Calculated properties

According to DFT-LDA, the (110) surface of Ta5W4Cu (space group P4/mmm) (9.1 Å film) has a N(E) within ~0.2 eV of EF of 0.869 states/eV per atom. At the v2-sregTM level, the point defect Va_Ti× (site 1 of 3) in ordered Zr0.25Ti0.75PtSi (space group Pm) (24-atom host supercell) shows a N(E) within ~0.4 eV of EF of 0.527 states/eV per atom. At the optB88-vdW level, AgAuCl4 (space group C2/c) shows a mh* (harmonic average over directions) of 1.521 m₀. According to HSE06 hybrid DFT, the point defect Te_Se in chalcopyrite silver aluminum selenide (space group I-42d) (site fraction 1/16) has an a-axis lattice constant of 6.038 Å, a lattice constant c of 11.04 Å, a mean dopant–neighbour distance over the 4 closest atoms of 2.677 Å and a per-atom volume change ΔV/V0 of 1.413 %. Experiment gives bulk P0.5As0.5 (alloy, Cmce) a band gap of 0.26 eV (absorption edge from polarised infrared reflection). At the BEEF-vdW level, a sheet of AsP (space group R-3m) (3 layers) shows a computed Eg of 0.00 eV. According to HSE06 hybrid DFT, Cr substituting for Mo (next to 12 Al) in TiMo2Al8 (space group Cm) (1 in 10) (remark: doubtful: it includes the strain energy of another functional's geometry) has a substitution energy E_sub of 1.99 eV. According to r2SCAN+rVV10, the point defect Va_Ge× (site 2 of 12) in Ge6C (space group R3m) (42-atom host supercell) has a N(E) within ~0.4 eV of EF of 0.175 states/eV per atom. According to PET-OMat-S (machine-learned potential), a (100) slab of Ag2In3 (space group P4/mbm) (11.2-Å-thick slab) has a surface energy of 0.44 J m⁻². According to DFT-LDA, the (110) surface of Ba2MgBi2 (space group Cmc21) (4.8 Å film) (remark: doubtful: it includes the strain energy of another functional's geometry) has a surface energy of 0.68 J m⁻². At the r2SCAN+SOC level, a (001) slab of SrAu3Sn3 (space group Pmmn) (9.5-Å-thick slab) (remark: doubtful: it includes the strain energy of another functional's geometry) shows a surface energy of 0.48 J m⁻². According to SOGGA11, La2Pd6Zn (space group P-3m1) has a N(E) within ~0.4 eV of EF of 0.279 states/eV per atom. According to HSEsol, a (010) slab of Cu2Zn3 (space group Fdd2) (9.2-Å-thick slab) (remark: doubtful: it includes the strain energy of another functional's geometry) has a surface energy of 1.51 J m⁻². According to PET-OMAD-S (machine-learned potential), a (0001) slab of Mg3YSc3 (space group P6_3/m) (10.5-Å-thick slab) has a surface energy of 1.00 J m⁻². As measured, PtMn (P4/mmm) has an ordered moment of 4.3 μB (powder, for Mn, 295 K, neutron diffraction). At the r2SCAN meta-GGA level, L10 PtMn (remark: not the ground state) shows a N(E) within ~0.4 eV of EF of 0.251 states/eV per atom, a degree of spin polarisation around EF of -0.47 % and a maximum spin magnetic moment on a single atom of 4.175 μB. According to r2SCAN meta-GGA, the point defect Mo_Zn in stannite CZTS (site fraction 1/5) has an a-axis lattice constant of 5.456 Å, a lattice constant c of 10.76 Å, a mean dopant–neighbour distance over the 4 closest atoms of 2.303 Å and a per-atom volume change ΔV/V0 of 1.042 %. According to DFT (PBEsol), a slab cut parallel to the (010) plane of Cs4PtO4 (~13 Å thick, indexed on the ordered crystal's axes, outermost O replaced by S) has a vacuum work function of 3.63 eV. According to MACE-MPA-0 (machine-learned potential), HfTiNiSi3 (space group Amm2) has a bulk modulus B of 130 GPa. At the r2SCAN meta-GGA level, the point defect W_Ti in anti-rutile dititanium nitride (site fraction 1/16) shows an a-axis lattice constant of 4.932 Å, a lattice constant c of 3.020 Å, a mean dopant–neighbour distance over the 3 closest atoms of 2.091 Å and a per-atom volume change ΔV/V0 of -0.220 %. According to r2SCAN meta-GGA, Sn substituting for Ge in wurtzite-stannite Cu2HgGeS4 (space group Pmn21) (1 in 4) has a substitution energy E_sub of 0.03 eV. According to WC, an isolated sheet of germanium selenide (space group R-3m) (layer count 2) has an electron effective mass m* of 0.14 m₀. At the optB86b-vdW level, the point defect Bi_Ca in CaCoF5 (space group C2/c) (site fraction 1/4) (remark: not the ground state) shows a total spin magnetic moment of the cell of 15 μB and a maximum spin magnetic moment on a single atom of 3.029 μB. According to HSE06 hybrid DFT, a (110) slab of MgHfCuZn (space group F-43m) (6.7-Å-thick slab) has a computed Eg of 0.00 eV. At the MS-PBEl level, a (110) slab of Al2SiSe (space group I-42d) (8.0-Å-thick slab) shows an electron affinity (EA) of 4.14 eV. According to r2SCAN meta-GGA, a (010) slab of WVO4 (space group Pbcn) (11.0-Å-thick slab) (remark: not the ground state) has a net magnetic moment μ of 0.50 μ_B/atom. At the EAM (force field) level, CoPt3Cu4 (space group C2) shows a cell volume per atom of 12.3 A^3/atom. At the HSE06 hybrid DFT level, NaIn2I3 (space group Immm) shows an a-axis lattice constant of 4.774 Å, a unit cell dimension b of 6.904 Å, a lattice constant c of 14.77 Å, a ρ of 4.321 g/cm^3, a ⟨dNN⟩ of 3.346 Å and a minimum nearest-neighbour distance of 3.255 Å. According to optB86b-vdW, a (11-20) slab of Sc2Ir3Zn (space group P-3m1) (13.3-Å-thick slab) has a vacuum work function of 4.56 eV. According to r2SCAN meta-GGA, a neutral Sc-on-Ti antisite in Ba3ScTi2O9 (space group P-3m1) (30-atom cell) has a N(E) within ~0.4 eV of EF of 0.507 states/eV per atom, a degree of spin polarisation around EF of -55.64 % and a maximum spin magnetic moment on a single atom of 0.171 μB. At the r2SCAN+SOC level, a (100) slab of Pt2Cu (space group Cmcm) (7.5-Å-thick slab) shows a N(E) within ~0.2 eV of EF of 0.977 states/eV per atom. According to MACE-MPA-0 (machine-learned potential), a (110) slab of Ti2Mo6Al (space group C2/m) (8.3-Å-thick slab) has a surface energy of 2.79 J m⁻². At the DFT (PBEsol) level, a (110) slab of ordered Ta0.8Nb0.2Mo (space group P4/mmm) (4.5-Å-thick slab) shows a computed Eg of 0.00 eV. According to MS-PBEl, the point defect Ga_Sn (next to 4 Sn) in ordered Si0.5Sn0.5 (space group I-4m2) (site fraction 1/25) has a N(E) within ~0.4 eV of EF of 0.107 states/eV per atom.